formula & symmetry & case & functional & remark & magnetic moment [μ_B/atom] & experiment \\
\hline
Mn2ZrTiO6 & R3 & +0.75% biaxial strain in the (0001) plane & DFT-LDA & - & 0.00 & - \\
VZr3N4 & Cmmm & - & DFT (PBE) & - & 0.18 & - \\
Co1 Pd1 & R$\bar{3}$m, rhombohedral & -0.75% equibiaxial strain in (10$\bar{1}$0) & DFT (PBEsol) & - & 1.11 & unstrained Co1 Pd1 (alloy, Fm-3m): saturation moment per atom = 1.165 μB (magnetic induction) \\
Cu1 Ge1 In2 O6 & P$\bar{6}$m2, hexagonal & - & DFT (r2SCAN) & - & 0.12 & - \\
chromium nitride & I4/mmm, tetragonal & +2% strain along the [001] axis, no transverse cell relaxation & r2SCAN+rVV10 & - & 0.00 & - \\
CoNi2GeAl2 & P4mm & -2.4% uniaxial strain along [110] & DFT (PBE) & - & 0.10 & - \\
chromium(III) telluride & R$\bar{3}$, rhombohedral & - & AM05 & - & 0.02 & Cr2Te3 (P-31c): net moment = 0.8 μB/atom (from magnetisation measurements) \\
Lu2CoTiO6 & Fm-3m & - & hybrid DFT (HSE06) & doubtful: the run may have ended in a false, metastable or unconverged electronic or spin state & 0.09 & - \\
Hf1 N4 Ti2 V1 & P2/m, monoclinic & - & AM05 & - & 0.02 & - \\
LiVSiO4 & Cmcm & - & PBE+U & - & 0.00 & - \\
Li2 Mo1 O4 Ti1 & P$\bar{6}$m2, hexagonal & lattice fixed to that of Li$_2$HfMoO$_4$ & DFT (PBEsol) & - & 0.04 & - \\
Hg1 Mn1 Te2 & P$\bar{4}$m2, tetragonal & +1.5% equibiaxial strain in (001) & SCAN & - & 0.00 & - \\
Hf1 O6 Pb2 Ru1 & P4/mmm, tetragonal & - & DFT (PBE) & doubtful & 0.18 & - \\
Cr2 Nb1 P4 Zr1 & Pm, monoclinic & external pressure of 6 GPa & LAK & - & 0.64 & - \\
Ba2 Fe1 Mo1 Se6 & I4/m, tetragonal & - & r2SCAN+rVV10 & - & 0.55 & - \\
Hf1 O7 Ru1 Sr3 & I4mm, tetragonal & - & DFT (r2SCAN) & - & 0.18 & - \\